- AlIr4Sc3 [Pmmm]: r²SCAN plasma energy ħω_p (r2SCAN) 1.73 eV, line resistivity at 8 nm linewidth and 300 K (square cross-section, r2SCAN) 10.1 μΩ-cm, ρ_ph(77 K) from Ziman's formula with r2SCAN 0.88 μΩ-cm, Drude relaxation time at room temperature (r2SCAN) 272 fs, phonon-limited TCR at room temperature 0.379 % per K, maximum-to-minimum directional resistivity ratio from the r²SCAN functional 4.65
- Sc4SiTe3 [P2/c]: r²SCAN plasma energy ħω_p (r2SCAN) 2.79 eV, line resistivity at 8 nm linewidth and 300 K (square cross-section, r2SCAN) 49.1 μΩ-cm, ρ_ph(77 K) from Ziman's formula with r2SCAN 5.28 μΩ-cm, Drude relaxation time at room temperature (r2SCAN) 17.7 fs, phonon-limited TCR at room temperature 0.369 % per K, maximum-to-minimum directional resistivity ratio from the r²SCAN functional 2.33
- Pd7Se4 [P21212]: r²SCAN plasma energy ħω_p (r2SCAN) 2.31 eV, line resistivity at 8 nm linewidth and 300 K (square cross-section, r2SCAN) 90.6 μΩ-cm, ρ_ph(77 K) from Ziman's formula with r2SCAN 17.71 μΩ-cm, Drude relaxation time at room temperature (r2SCAN) 9.9 fs, r2SCAN relative temperature coefficient of the electron-phonon resistivity, d(ln ρ)/dT, at room temperature 0.350 % per K, maximum-to-minimum directional resistivity ratio from the r²SCAN functional 1.61
- PdLi3H2 [P-3m1]: r²SCAN plasma energy ħω_p (r2SCAN) 4.22 eV, line resistivity at 8 nm linewidth and 300 K (square cross-section, r2SCAN) 13.7 μΩ-cm, ρ_ph(77 K) from Ziman's formula with r2SCAN 0.94 μΩ-cm, Drude relaxation time at room temperature (r2SCAN) 42.5 fs, phonon-limited TCR at room temperature 0.395 % per K, maximum-to-minimum directional resistivity ratio from the r²SCAN functional 51.03
- rock-salt TaC [Fm-3m]: the bands' velocities (r2SCAN, with PBEsol's spin-orbit correction) plasma energy ħω_p (r2SCAN) 8.40 eV; vs experiment: plasma energy 7.9 eV (fit to optical phase data)
- ScTe [P63/mmc]: r²SCAN plasma energy ħω_p (r2SCAN) 2.30 eV, line resistivity at 8 nm linewidth and 300 K (square cross-section, r2SCAN) 92.2 μΩ-cm, ρ_ph(77 K) from Ziman's formula with r2SCAN 13.84 μΩ-cm, Drude relaxation time at room temperature (r2SCAN) 11.3 fs, phonon-limited TCR at room temperature 0.357 % per K, maximum-to-minimum directional resistivity ratio from the r²SCAN functional 2.03
- CoPrGe3 [I4mm]: r²SCAN plasma energy ħω_p (r2SCAN) 3.52 eV, line resistivity at 8 nm linewidth and 300 K (square cross-section, r2SCAN) 48.4 μΩ-cm, ρ_ph(77 K) from Ziman's resistivity formula 4.46 μΩ-cm, Drude relaxation time at room temperature (r2SCAN) 13.8 fs, r2SCAN relative temperature coefficient of the electron-phonon resistivity, d(ln ρ)/dT, at room temperature 0.363 % per K, maximum-to-minimum directional resistivity ratio from the r²SCAN functional 1.05
- Ti3PbN2 [P63/mmc]: the bands' velocities (r2SCAN, with PBEsol's spin-orbit correction) plasma energy ħω_p (r2SCAN) 4.49 eV
- Dy2PdCu [P21/m]: r²SCAN plasma energy ħω_p (r2SCAN) 3.89 eV, line resistivity at 8 nm linewidth and 300 K (square cross-section, r2SCAN) 31.9 μΩ-cm, ρ_ph(77 K) from Ziman's resistivity formula 4.66 μΩ-cm, Drude relaxation time at room temperature (r2SCAN) 14.2 fs, r2SCAN relative temperature coefficient of the electron-phonon resistivity, d(ln ρ)/dT, at room temperature 0.345 % per K, maximum-to-minimum directional resistivity ratio from the r²SCAN functional 1.91
- Sc5CO5 [C2/m]: r²SCAN plasma energy ħω_p (r2SCAN) 3.34 eV, line resistivity at 8 nm linewidth and 300 K (square cross-section, r2SCAN) 33.8 μΩ-cm, ρ_ph(77 K) from Ziman's resistivity formula 0.96 μΩ-cm, Drude relaxation time at room temperature (r2SCAN) 18.2 fs, r2SCAN relative temperature coefficient of the electron-phonon resistivity, d(ln ρ)/dT, at room temperature 0.496 % per K, maximum-to-minimum directional resistivity ratio from the r²SCAN functional 1.77
- Bi2La3Te [Immm]: r²SCAN plasma energy ħω_p (r2SCAN) 3.25 eV, line resistivity at 8 nm linewidth and 300 K (square cross-section, r2SCAN) 48.4 μΩ-cm, ρ_ph(77 K) from Ziman's resistivity formula 5.35 μΩ-cm, Drude relaxation time at room temperature (r2SCAN) 17.3 fs, r2SCAN relative temperature coefficient of the electron-phonon resistivity, d(ln ρ)/dT, at room temperature 0.346 % per K, maximum-to-minimum directional resistivity ratio from the r²SCAN functional 1.06
- Ga3Cu2Y3 [Cmcm]: r²SCAN plasma energy ħω_p (r2SCAN) 3.16 eV, line resistivity at 8 nm linewidth and 300 K (square cross-section, r2SCAN) 42.1 μΩ-cm, ρ_ph(77 K) from Ziman's formula with r2SCAN 9.75 μΩ-cm, Drude relaxation time at room temperature (r2SCAN) 9.1 fs, phonon-limited TCR at room temperature 0.352 % per K, maximum-to-minimum directional resistivity ratio from the r²SCAN functional 2.89
- Ta2NbC3 [Immm]: the bands' velocities (r2SCAN, with PBEsol's spin-orbit correction) plasma energy ħω_p (r2SCAN) 7.45 eV
- Cd6Nd [P4/mmm]: r²SCAN plasma energy ħω_p (r2SCAN) 4.79 eV, line resistivity at 8 nm linewidth and 300 K (square cross-section, r2SCAN) 64.2 μΩ-cm, ρ_ph(77 K) from Ziman's formula with r2SCAN 12.85 μΩ-cm, Drude relaxation time at room temperature (r2SCAN) 3.9 fs, r2SCAN relative temperature coefficient of the electron-phonon resistivity, d(ln ρ)/dT, at room temperature 0.338 % per K, electrical resistivity anisotropy ratio (max/min) 1.14
- ZnHf [Pm-3m]: the bands' velocities (r2SCAN, with PBEsol's spin-orbit correction) plasma energy ħω_p (r2SCAN) 2.45 eV
- AgRu5Sc6 [Immm]: r²SCAN plasma energy ħω_p (r2SCAN) 5.29 eV, line resistivity at 8 nm linewidth and 300 K (square cross-section, r2SCAN) 16.5 μΩ-cm, ρ_ph(77 K) from Ziman's formula with r2SCAN 1.21 μΩ-cm, electron momentum relaxation time at room temperature (Drude model) 20.82 fs, r2SCAN relative temperature coefficient of the electron-phonon resistivity, d(ln ρ)/dT, at room temperature 0.369 % per K, maximum-to-minimum directional resistivity ratio from the r²SCAN functional 1.13
- AgPtCa2 [P21/m]: r²SCAN plasma energy ħω_p (r2SCAN) 3.98 eV, line resistivity at 8 nm linewidth and 300 K (square cross-section, r2SCAN) 23.4 μΩ-cm, ρ_ph(77 K) from Ziman's formula with r2SCAN 2.16 μΩ-cm, Drude relaxation time at room temperature (r2SCAN) 28.2 fs, phonon-limited TCR at room temperature 0.348 % per K, maximum-to-minimum directional resistivity ratio from the r²SCAN functional 1.98
- Rh5BaAs3 [Cmcm]: r²SCAN plasma energy ħω_p (r2SCAN) 1.96 eV, line resistivity at 8 nm linewidth and 300 K (square cross-section, r2SCAN) 106.9 μΩ-cm, ρ_ph(77 K) from Ziman's formula with r2SCAN 18.51 μΩ-cm, Drude relaxation time at room temperature (r2SCAN) 11.9 fs, r2SCAN relative temperature coefficient of the electron-phonon resistivity, d(ln ρ)/dT, at room temperature 0.357 % per K, maximum-to-minimum directional resistivity ratio from the r²SCAN functional 1.50
- Tc3V4Ta [Im-3m], spin-orbit: if heavy: the bands' velocities (r2SCAN, with PBEsol's spin-orbit correction) plasma energy ħω_p (r2SCAN) 5.73 eV
- In4SbSe3 [I4/mmm]: the bands' velocities (r2SCAN, with PBEsol's spin-orbit correction) plasma energy ħω_p (r2SCAN) 5.43 eV
- ZnPtSc [Cmcm]: the bands' velocities (r2SCAN, with PBEsol's spin-orbit correction) plasma energy ħω_p (r2SCAN) 4.50 eV
- Pt3NdB [P4mm]: r²SCAN plasma energy ħω_p (r2SCAN) 3.80 eV, line resistivity at 8 nm linewidth and 300 K (square cross-section, r2SCAN) 37.7 μΩ-cm, ρ_ph(77 K) from Ziman's formula with r2SCAN 1.43 μΩ-cm, Drude relaxation time at room temperature (r2SCAN) 40.5 fs, phonon-limited TCR at room temperature 0.380 % per K, maximum-to-minimum directional resistivity ratio from the r²SCAN functional 1.09
- Pt3NiSi4 [Pm]: r²SCAN plasma energy ħω_p (r2SCAN) 4.49 eV, line resistivity at 8 nm linewidth and 300 K (square cross-section, r2SCAN) 31.0 μΩ-cm, ρ_ph(77 K) from Ziman's resistivity formula 3.60 μΩ-cm, Drude relaxation time at room temperature (r2SCAN) 11.0 fs, r2SCAN relative temperature coefficient of the electron-phonon resistivity, d(ln ρ)/dT, at room temperature 0.368 % per K, maximum-to-minimum directional resistivity ratio from the r²SCAN functional 1.69
- In2PtCa [Cmcm]: the bands' velocities (r2SCAN, with PBEsol's spin-orbit correction) plasma energy ħω_p (r2SCAN) 4.55 eV
- Hf3GeC [Cmcm]: r²SCAN plasma energy ħω_p (r2SCAN) 4.10 eV, line resistivity at 8 nm linewidth and 300 K (square cross-section, r2SCAN) 24.5 μΩ-cm, ρ_ph(77 K) from Ziman's formula with r2SCAN 4.36 μΩ-cm, Drude relaxation time at room temperature (r2SCAN) 10.3 fs, r2SCAN relative temperature coefficient of the electron-phonon resistivity, d(ln ρ)/dT, at room temperature 0.379 % per K, electrical resistivity anisotropy ratio (max/min) 2.61
- Al3CuEr3Ge2 [P-62m]: r²SCAN plasma energy ħω_p (r2SCAN) 3.64 eV, line resistivity at 8 nm linewidth and 300 K (square cross-section, r2SCAN) 49.5 μΩ-cm, ρ_ph(77 K) from Ziman's formula with r2SCAN 5.14 μΩ-cm, Drude relaxation time at room temperature (r2SCAN) 10.7 fs, r2SCAN relative temperature coefficient of the electron-phonon resistivity, d(ln ρ)/dT, at room temperature 0.368 % per K, maximum-to-minimum directional resistivity ratio from the r²SCAN functional 1.34
- PdTh2 [I4/mcm]: r²SCAN plasma energy ħω_p (r2SCAN) 3.86 eV, line resistivity at 8 nm linewidth and 300 K (square cross-section, r2SCAN) 66.0 μΩ-cm, ρ_ph(77 K) from Ziman's formula with r2SCAN 11.41 μΩ-cm, Drude relaxation time at room temperature (r2SCAN) 6.5 fs, r2SCAN relative temperature coefficient of the electron-phonon resistivity, d(ln ρ)/dT, at room temperature 0.340 % per K, maximum-to-minimum directional resistivity ratio from the r²SCAN functional 1.03
- Au5Pd5Y2 [C2/m]: r²SCAN plasma energy ħω_p (r2SCAN) 4.06 eV, line resistivity at 8 nm linewidth and 300 K (square cross-section, r2SCAN) 30.4 μΩ-cm, ρ_ph(77 K) from Ziman's formula with r2SCAN 2.48 μΩ-cm, Drude relaxation time at room temperature (r2SCAN) 24.3 fs, r2SCAN relative temperature coefficient of the electron-phonon resistivity, d(ln ρ)/dT, at room temperature 0.346 % per K, electrical resistivity anisotropy ratio (max/min) 2.68
- Ta3ZrC4 [Cmmm], spin-orbit: if heavy: the bands' velocities (r2SCAN, with PBEsol's spin-orbit correction) plasma energy ħω_p (r2SCAN) 6.53 eV
- GaTm4S2 [Cmcm]: r²SCAN plasma energy ħω_p (r2SCAN) 2.62 eV, line resistivity at 8 nm linewidth and 300 K (square cross-section, r2SCAN) 74.3 μΩ-cm, ρ_ph(77 K) from Ziman's formula with r2SCAN 18.31 μΩ-cm, Drude relaxation time at room temperature (r2SCAN) 7.9 fs, phonon-limited TCR at room temperature 0.349 % per K, maximum-to-minimum directional resistivity ratio from the r²SCAN functional 3.23
- Cu2Te3 [Pmma]: r²SCAN plasma energy ħω_p (r2SCAN) 3.55 eV, line resistivity at 8 nm linewidth and 300 K (square cross-section, r2SCAN) 54.0 μΩ-cm, ρ_ph(77 K) from Ziman's formula with r2SCAN 13.49 μΩ-cm, electron momentum relaxation time at room temperature (Drude model) 6.35 fs, r2SCAN relative temperature coefficient of the electron-phonon resistivity, d(ln ρ)/dT, at room temperature 0.341 % per K, maximum-to-minimum directional resistivity ratio from the r²SCAN functional 2.00
- ZrThSb [I4/mmm]: r²SCAN plasma energy ħω_p (r2SCAN) 2.89 eV, line resistivity at 8 nm linewidth and 300 K (square cross-section, r2SCAN) 60.4 μΩ-cm, ρ_ph(77 K) from Ziman's formula with r2SCAN 8.73 μΩ-cm, Drude relaxation time at room temperature (r2SCAN) 12.2 fs, r2SCAN relative temperature coefficient of the electron-phonon resistivity, d(ln ρ)/dT, at room temperature 0.352 % per K, electrical resistivity anisotropy ratio (max/min) 3.45